Calculated properties

crystal, space group, case, method, remark, result, measured
CaNbO3, R3c, -, r2SCAN+D3(BJ)-ATM, -, calculated E_gap 0.0 eV, -
D022 Pt3V, -, "substitutional Sb impurity at the vanadium site (Sb_V), 1/8 substitution", PBEsol, -, substitution energy E_sub 1.5 eV, -
corundum-type V2O3, R-3c, "Mo substituting for V, 1 in 16", PBEsol, -, electronic density of states near the Fermi level (within about 0.4 eV) 0.521 states/eV per atom; spin polarisation near the Fermi level 19.58 %; total spin magnetic moment of the cell 15.87 μ_B; highest spin moment of any atom 1.115 μ_B, -
Au4Ag, C2/m, -, r2SCAN, -, electronic density of states near the Fermi level (within about 0.2 eV) 0.250 states/eV per atom, -
Y3C, "R-3m, rhombohedral", "(11-20) surface plane, 8.9 Å thick layer", PBEsol, -, work function Φ 3.0 eV, -
Al3IrCa3Si2, "P-62m, hexagonal", "(10-10) surface plane, 17.8 Å thick layer", r2SCAN+rVV10, -, specific surface energy 1.2 J m-2, -
InZn3Y4, "R-3m, rhombohedral", "substitutional Pb impurity at the In site (PbIn), 1/4 substitution", r2SCAN, -, electronic density of states near the Fermi level (within about 0.4 eV) 0.667 states/eV per atom, -
VMo4Ir5, P4/mmm, -, PBEsol, -, elastic tensor component C33 524.0 GPa; elastic tensor component C44 224.4 GPa; polycrystalline Poisson's ratio ν (Hill average) 0.270; polycrystalline longitudinal elastic wave velocity vl 5.945 km/s; S-wave velocity of the polycrystalline material 3.338 km/s; elastic-constant Debye temperature TD 455.3 K, -
Al6Zn3La2, "P-62m, hexagonal", "(10-10) surface plane, 20.1 Å thick layer", r2SCAN+SOC, -, specific surface energy 1.4 J m-2, -
D024 Pt3Ti, -, "(0001) surface plane, 6.7 Å thick layer", HSEsol, -, work function Φ 5.4 eV, "Pt3Ti (Pm-3m): work function = 5.02 eV (single crystal, (111) face, ultraviolet photoelectron spectroscopy)"
L12 AgCu3, Pm-3m, "(111) surface, 6.4 Å film", HSE06, doubtful: it includes the strain energy of another functional's geometry, specific surface energy 1.1 J m-2, -
SnTaS4, "C2/m, monoclinic", "sheet, 3-layer", mBEEF, doubtful, work function Φ 6.0 eV, -
MnHf2Ba3O9, "P-3m1, trigonal", -, rMS-RPBEl, -, V/N 14 Å³/atom, -
In3Au4Sb, "I4/mmm, tetragonal", "substitutional Ag impurity at the In site (AgIn) (site 1 of 2), 1/12 substitution", r2SCAN+SOC, -, substitution energy E_sub 0.8 eV, -
MgY2Se3, -, "(001) film, about 9 Å thick (on the ordered crystal's own axes), with Lu for the outermost Y", r2SCAN, -, electronic density of states near the Fermi level (within about 0.2 eV) 0.581 states/eV per atom, -
SnZnY, "P63/mmc, hexagonal", "substitutional As impurity at the Sn site (AsSn), 1/12 substitution", r2SCAN, -, lattice constant a 4.431 Å; c 16.16 Å; average distance from the dopant site to its 3 nearest neighbors 2.611 Å; lattice volume change on a per-atom basis -1.083 %, -